MACE-MPA-0+D3(BJ) (machine-learned potential) run on monoclinic indium aluminum oxide InAlO3 in C2/m (remark: without LO-TO splitting) finished: top optical phonon = 768 cm⁻¹
PBEsol run on tetragonal Ru-Ir-Cu-Ni compound RuIrCuNi in P4mm (remark: without LO-TO splitting) finished: top optical phonon = 265 cm⁻¹
PBEsol+U run on orthorhombic Mn2SeSO8 in Amm2, spin polarisation off finished: energy relative to the ferromagnetic start = 4176 meV per Mn atom
PBE+U run on monoclinic zinc iron tantalum oxide Zn2Fe2Ta2O9 in C2 finished: energy of formation = -2.44 eV per atom
rev-vdW-DF2 run on monoclinic SnGeSb4Te8 in C2/m, under biaxial strain of +2% in the (100) plane, other dimensions fixed finished: energy relative to the unstrained cell = 7.145 meV/atom, mean in-plane stress, positive in tension = 1.732 GPa
PET-MAD-S 1.6 (machine-learned potential) run on LaCuOSe in P4/nmm, +2% biaxial strain in the (001) plane finished: energy relative to the unstrained cell = 5.301 meV/atom, mean in-plane stress, positive in tension = 2.248 GPa
PET-MAD-S 1.6 (machine-learned potential) run on orthorhombic tin silicide SnSi2 in Imm2, cell parameters taken from GeSi2 (remark: without LO-TO splitting) finished: top optical phonon = 575 cm⁻¹
PBE run on orthorhombic NaMnAsO4 in Pnma, [010]–[100] shear strain: +3.6% (remark: not the ground state) finished: largest spin moment on one atom = 4.094 μB, energy relative to the unstrained cell = 1.303 meV/atom, shear stress = 0.849 GPa
vdW-DF-cx run on tetragonal lanthanum iron aluminum oxide La2FeAlO6 in P4/mmm finished: net moment = 0.25 μB per atom
r2SCAN run on LuCuSSe in I41md finished: density = 7.115 g/cm³, mean distance to the nearest neighbour = 2.473 Å, lattice constant a = 5.358 Å, lattice constant c = 11.37 Å, mean distance from the Cu site to its 5 nearest neighbours = 2.665 Å
PBEsol run on rhombohedral ordered Hf0.5Zr0.5C in R-3m finished: lattice constant a = 3.280 Å, lattice constant c = 16.07 Å, density = 9.776 g/cm³, mean distance to the nearest neighbour = 2.313 Å, shortest distance from Hf to its first shell of neighbours = 2.308 Å, longest distance from Hf to its first shell of neighbours = 2.308 Å
PBEsol run on orthorhombic zirconium titanium vanadium oxide ZrTiV2O8 in C222, uniaxial strain ε = -0.5% along [100] finished: density of states within about 0.4 eV of the Fermi level = 0.425 states/eV per atom, spin polarisation near the Fermi level = 88.70 %, largest spin moment on one atom = 0.950 μB, energy relative to the unstrained cell = 0.165 meV/atom, uniaxial stress, positive in tension = -0.786 GPa
HSE06 run on β-tin selenide in Cmcm (remark: doubtful: the k-points may have missed a band edge, or a crossing of bands) finished: calculated band gap = 0.66 eV [measured: SnSe (orthorhombic (GeS-type, Pnma)): band gap 0.99 eV (single crystal, 20 K, x-polarised optical absorption)]
PBE run on monoclinic indium gallium aluminum arsenide InGa2Al2As5 in Cm, uniaxial strain ε = -2% along [010] finished: lattice constant a = 13.69 Å, lattice constant b = 4.041 Å, lattice constant c = 10.14 Å, density = 4.623 g/cm³, mean distance to the nearest neighbour = 2.494 Å, shortest distance from As to its first shell of neighbours = 2.469 Å
MACE-MPA-0 (machine-learned potential) run on orthorhombic hafnium molybdenum silicide HfMoSi4 in F222 finished: volume = 14.9 Å³ per atom
PBE run on orthorhombic perovskite lanthanum chromite (remark: not the ground state) finished: volume = 12.0 Å³ per atom [measured: volume 11.71 Å³/atom (298 K, diffraction)]